Q: What does DFT-HSE06 give for Cu2 Mo4 O13 (P-1, #2)?
A: The calculated minimum direct energy gap is 1.49 eV.

Task: estimate the DFT-HSE06 result for Al1 Ca1 La1 N4 Si1 (P2_1, #4).
Answer: calculated minimum direct energy gap 4.10 eV, calculated band gap including spin-orbit coupling 4.02 eV, ρ 4.65 g cm⁻³ and energy relative to competing phases 94 meV atom⁻¹

Q: What does r²SCAN+rVV10 give for N1 Na1 Sn1 (P3m1, #156)?
A: The calculated minimum direct energy gap is 1.80 eV.

Q: What does HSE06+D3 give for Cl1 H1 In1 N1 (P-3m1, #164)?
A: The calculated minimum direct energy gap is 3.19 eV, the calculated band gap including spin-orbit coupling is 3.18 eV, the ρ is 4.72 g cm⁻³ and the energy relative to competing phases is 51 meV atom⁻¹.

Task: estimate the DFT-HSE06 result for tin dioxide (Pnma, #62).
Answer: calculated minimum direct energy gap 3.26 eV and calculated band gap including spin-orbit coupling 3.27 eV
As measured, SnO2 (P42/mnm) has a band gap of 3.6 eV (n-type). As measured, SnO2 (rutile, P42/mnm) has a band gap of 3.54 eV (298 K, direct).

Task: estimate the DFT-HSE06 result for Ga4 S1 Te3 (R3m, #160).
Answer: calculated minimum direct energy gap 1.02 eV and calculated band gap including spin-orbit coupling 0.78 eV

Q: What does DFT-HSE06 give for Al1 Ca1 O4 Pr1 (I4mm, #107) (remark: 4f levels left out)?
A: The calculated minimum direct energy gap is 5.06 eV and the calculated band gap including spin-orbit coupling is 4.50 eV.

Q: What does DFT-HSE06 give for Ba2Sr3O(O2)4 (P1)?
A: The calculated minimum direct energy gap is 4.68 eV and the calculated band gap including spin-orbit coupling is 4.67 eV.

Task: estimate the r²SCANh result for Ca10 In2 O13 (P-1, #2).
Answer: calculated minimum direct energy gap 4.77 eV, ρ 4.04 g cm⁻³ and energy relative to competing phases 35 meV atom⁻¹

Q: What does DFT-HSE06 give for Ba1 Cu1 La1 Te3 (Pnma, #62)?
A: The calculated minimum direct energy gap is 1.41 eV and the calculated band gap including spin-orbit coupling is 1.17 eV.

Q: What does DFT-HSE06 give for P4 Si2 W1 (P6_3/mmc, #194)?
A: The calculated minimum direct energy gap is 1.08 eV and the calculated band gap including spin-orbit coupling is 0.76 eV.

Q: What does DFT-HSE06 give for zinc nitride (P-3m1, #164)?
A: The calculated minimum direct energy gap is 0.17 eV.
Experiment gives Zn3N2 (cubic anti-bixbyite, Ia-3) a band gap of 1.2 eV (film, optical transmittance and reflectance).

Task: estimate the DFT-HSE06 result for Cu2 S3 Si1 (C2, #5).
Answer: calculated minimum direct energy gap 1.54 eV
Measurements on Cu2 S3 Si1 (Cc) find a band gap of 2.56 eV (powder).

Task: estimate the r²SCANh result for tetragonal lithium manganese(III) oxide.
Answer: calculated minimum direct energy gap 2.79 eV, ρ 4.28 g cm⁻³ and energy relative to competing phases 13 meV atom⁻¹
Measurements on LiMnO2 (orthorhombic, Pmmn) find a density of 4.2 g/cm³.

Task: estimate the DFT-r2SCAN result for Bi1 Li1 Se2 (Fd-3m, #227).
Answer: calculated minimum direct energy gap 2.01 eV

Q: What does DFT-HSE06 give for Hf1 Ru4 Si2 Zr1 (P4/mmm, #123)?
A: The calculated minimum direct energy gap is 0.89 eV and the calculated band gap including spin-orbit coupling is 0.84 eV.